Simulation summary

## tetragonal CuLaBaO₄ [#107]
PBEsol results
calculated energy gap: 0.0 eV

## Heusler GaMnCo₂, +4.5% [111] uniaxial strain, lateral dimensions fixed
r2SCAN results
calculated energy gap: 0.0 eV
experiment: unstrained GaMnCo2 (L2_1 full Heusler, Fm-3m): band gap 0 eV (metallic, no gap)

## rhombohedral ordered Hg₀.₈Zn₀.₂Se₀.₄Te₀.₆ [#160], -1% isotropic strain within the (11-20) plane
HSE06 results
calculated energy gap: 0.0 eV

## alpha-quartz GeO2 [P3121]
QSGW results
calculated energy gap: 7.9 eV
experiment: band gap 6.6 eV (hexagonal, quartz type)

## L12 Pd₃Fe, +1.5% isotropic strain within the (110) plane
HSE06 results
calculated energy gap: 0.0 eV
experiment: unstrained Pd3Fe (Pm-3m): band gap 0 eV (a metal, no gap)

## trigonal BeCdPH [#156]
HSEsol results
calculated energy gap: 0.0 eV

## trigonal ZnCd₂SSe₂ [#156]
HSE03 results
calculated energy gap: 1.5 eV

## tetragonal Al₄CuMo [#139], at the lattice parameters of TiCuAl₄
LDA results
calculated energy gap: 0.0 eV